DFT results

At the r2SCAN level, Hf₄TaC₅ in R3̄m, No. 166 shows a V/N of 12.2 Å³ per atom.
At the r2SCAN level, TaMn₂Al₅ in I4/mmm, No. 139 shows a V/N of 14.5 Å³ per atom.
According to r2SCAN+rVV10, Tm2PbTe in R-3m has a V/N of 28.9 Å³ per atom.
At the r2SCAN level, Ba3FeNb2O9 in P-3m1 shows a V/N of 13.7 Å³ per atom.
According to r2SCAN, MgZnO₂ in P3m1, No. 156 has a V/N of 11.8 Å³ per atom.
At the r2SCAN level, HfPd₅Si in P4/mmm, No. 123 shows a V/N of 15.5 Å³ per atom.
According to r2SCAN, K₂Ge₂Si₂O₇ in P3̄m1, No. 164 has a V/N of 14.8 Å³ per atom.
According to r2SCAN, Ag2In2TeS3 in C2 has a V/N of 26.7 Å³ per atom.
According to r2SCAN+rVV10, Sc₄Mg₃ in I4/mmm, No. 139 has a V/N of 23.7 Å³ per atom.
According to HSE06+D3, MgHgZn₂Se₄ in I4̄2m, No. 121 has a V/N of 24.3 Å³ per atom.
According to r2SCAN, BaBi4O9 in Cmc21 has a V/N of 15.8 Å³ per atom.
At the r2SCAN level, ScInTe₃ in R3m, No. 160 shows a V/N of 34.6 Å³ per atom.
At the r2SCAN level, Li₂PrGe₂ in I4/mmm, No. 139 shows a V/N of 20.0 Å³ per atom.
According to r2SCAN, Cu₃RuO₆ in R3̄, No. 148 has a V/N of 10.1 Å³ per atom.
According to r2SCAN+rVV10, YPdGa₂ in Cmcm, No. 63 has a V/N of 18.1 Å³ per atom.
At the r2SCAN level, silver plumbite (Ag₂PbO₂) in C2/c, No. 15 shows a V/N of 17.7 Å³ per atom. As measured, it has a volume of 17.30 Å³/atom (diffraction).
According to r2SCAN+rVV10, RuGa₂ in Fddd, No. 70 has a V/N of 13.9 Å³ per atom.
According to r2SCAN, Lu2CdS4 in Fd-3m has a V/N of 24.3 Å³ per atom. As measured, it has a volume of 23.41 Å³/atom (diffraction).
At the r2SCAN level, HgTe in F-43m shows a V/N of 35.5 Å³ per atom. Experimentally, it has a volume of 33.50 Å³/atom (diffraction).
At the r2SCAN+rVV10 level, U3Sb4 in I-43d shows a V/N of 27.9 Å³ per atom. In experiments on it, the volume is 26.87 Å³/atom (diffraction).
At the vdW-DF-cx level, HfTa₂Te₆ in C2/m, No. 12 shows a V/N of 26.7 Å³ per atom.
According to r2SCAN, Fe₅Ge₂ in C2/m, No. 12 has a V/N of 12.5 Å³ per atom.
At the r2SCAN level, CsSbTeO₆ in Imma, No. 74 shows a V/N of 14.9 Å³ per atom.
According to r2SCAN+rVV10, AuMo₇Se₁₆ in P1, No. 1 has a V/N of 21.2 Å³ per atom.